{"formula": "rock-salt mercury monoxide", "observed": "HgO (Imm2): volume = 16.13 Å³/atom (diffraction)", "xc": "MACE-MPA-0 (machine-learned potential)", "V/N [Å³ per atom]": 15.0}
{"formula": "In3Al2GaSb3As3", "sg": "No. 8", "xc": "PET-MAD-S 1.6 (machine-learned potential)", "E_form [eV per atom]": -0.27}
{"formula": "In5AlSb2As4", "sg": "No. 25", "xc": "r2SCAN", "crystallographic density Dx [g/cm³]": 5.349, "nearest-neighbor distance averaged over all atoms [Å]": 2.616, "lattice parameter along the a axis [Å]": 4.383, "cell parameter along the b axis [Å]": 13.11, "lattice constant c [Å]": 6.181, "⟨d⟩ from the Sb site to its 4 NNs [Å]": 2.779}
{"formula": "FePtNi6", "sg": "Pmm2", "case": "-1% biaxial strain in the (010) plane", "xc": "MACE-MPA-0 (machine-learned potential)", "energy relative to the unstrained structure [meV atom⁻¹]": 2.436, "mean in-plane normal stress in the tension-positive convention [GPa]": -3.315}
{"formula": "W4SSe7", "sg": "P3m1", "case": "-2.4% biaxial strain in the (0001) plane", "xc": "PBE", "electron effective mass [m_e]": 0.43}
{"formula": "InAl3N4", "sg": "No. 156", "xc": "PBE", "crystallographic density Dx [g/cm³]": 4.391, "nearest-neighbor distance averaged over all atoms [Å]": 1.925, "lattice parameter along the a axis [Å]": 3.229, "lattice constant c [Å]": 10.55, "⟨d⟩ from the In site to its 4 NNs [Å]": 2.116}
{"formula": "PdSeS", "sg": "No. 14", "case": "-2.4% biaxial strain parallel to (010)", "xc": "PBEsol", "distance from Pd to its farthest first-shell neighbor [Å]": 2.419, "out-of-plane strain normal to (010) [%]": 5.205}
{"formula": "Hf2Au", "sg": "No. 139", "xc": "PBEsol", "remark": "without LO-TO splitting", "highest phonon wavenumber at q = 0 (without LO–TO splitting) [cm-1]": 167}
{"formula": "wurtzite SiGe", "sg": "P63mc", "xc": "GFN1-xTB (tight binding)", "Hill shear modulus [GPa]": 37.49, "polycrystalline Young's modulus (Hill) [GPa]": 96.56, "total energy with respect to the Pmm2 structure [meV atom⁻¹]": 18.43}
{"formula": "BeNi", "sg": "Pm-3m", "case": "+0.8% biaxial strain in the (001) plane", "xc": "PBE", "electronic density of states near the Fermi level (within about 0.2 eV) [states/eV per atom]": 0.480, "Fermi velocity averaged over the Fermi surface [10⁵ m/s]": 4.580, "energy relative to the unstrained structure [meV atom⁻¹]": 0.502, "mean in-plane normal stress in the tension-positive convention [GPa]": 1.464}
{"formula": "TaRu3", "sg": "Pm-3m", "case": "+1.5% uniaxial strain along [110]", "xc": "r2SCAN", "V/N [Å³ per atom]": 14.7}
{"formula": "ThRh2", "sg": "No. 194", "case": "at 6 gigapascals", "xc": "PBEsol", "electronic density of states near the Fermi level (within about 0.2 eV) [states/eV per atom]": 0.251}
{"formula": "cubic boron monoarsenide", "case": "-0.8% biaxial strain parallel to (001)", "xc": "PBEsol", "energy relative to the unstrained structure [meV atom⁻¹]": 1.955, "mean in-plane normal stress in the tension-positive convention [GPa]": -2.576}
{"formula": "half-Heusler lithium zinc phosphide", "case": "+2% biaxial strain parallel to (001)", "xc": "PBEsol", "lowest zone-center optical phonon frequency (negative if imaginary) [cm-1]": 219.6, "average high-frequency dielectric constant": 10.19, "orientationally averaged refractive index in the long-wavelength limit": 3.192}
{"formula": "LiNbO3-type lithium metatantalate", "observed": "smallest direct gap = 4.9 eV (298 K)", "xc": "HSE06@PBE", "calculated lowest direct band-gap energy E_dir [eV]": 5.653}
{"formula": "Cu2In3", "sg": "C2/m", "case": "at 5 GPa", "xc": "r2SCAN", "electronic density of states near the Fermi level (within about 0.2 eV) [states/eV per atom]": 0.321}
{"formula": "ZrSi (zirconium monosilicide)", "sg": "No. 216", "case": "at 12 gigapascals", "xc": "LDA", "remark": "doubtful: the average over energy may be far from the value at the Fermi level itself, and can even change the other way", "electronic density of states near the Fermi level (within about 0.2 eV) [states/eV per atom]": 0.675}
{"formula": "Be3MgO4", "sg": "No. 121", "xc": "PBE+D3(BJ)", "V/N [Å³ per atom]": 7.9}
{"formula": "LiI", "sg": "Fm-3m", "case": "-3% biaxial strain in the (001) plane", "observed": "unstrained LiI (NaCl structure, Fm-3m): band gap = 6.1 eV", "xc": "GW (G0W0@PBE)", "calculated lowest direct band-gap energy E_dir [eV]": 6.220}
{"formula": "Ag5CuSn2", "sg": "Pmm2", "case": "+3% uniaxial strain along [100], other dimensions held", "xc": "PBE", "electronic density of states near the Fermi level (within about 0.2 eV) [states/eV per atom]": 0.298, "energy relative to the unstrained structure [meV atom⁻¹]": 5.432, "uniaxial tensile stress (negative in compression) [GPa]": 2.956}
{"formula": "TiO2", "sg": "P42/nmc", "case": "at 2 GPa", "observed": "TiO2 (P42/mnm) at ambient pressure: volume = 10.40 Å³/atom (diffraction)", "xc": "TPSS", "V/N [Å³ per atom]": 9.7}
{"formula": "MgZnO2", "sg": "C2/m", "case": "-3.6% uniaxial strain along [100]", "xc": "MACE-MPA-0 (machine-learned potential)", "V/N [Å³ per atom]": 9.8}
{"formula": "WSTe", "sg": "No. 8", "case": "uniaxial [100] strain of -1.6%", "xc": "LDA", "hole effective mass (harmonic mean over directions) [m_e]": 0.950}
{"formula": "cristobalite-type boron orthophosphate", "sg": "No. 82", "case": "uniaxial [110] strain of -1.5%, laterally clamped", "observed": "unstrained BPO4 (high-cristobalite type, I-4): refractive index = 1.597 (at 589 nm, mean index); unstrained BPO4 (tetragonal I-4): electronic permittivity = 2.7 (single crystal, in the basal plane, 300 K, FTIR reflectivity)", "xc": "PBE", "lowest zone-center optical phonon frequency (negative if imaginary) [cm-1]": 219.7, "average high-frequency dielectric constant": 2.609, "orientationally averaged refractive index in the long-wavelength limit": 1.615}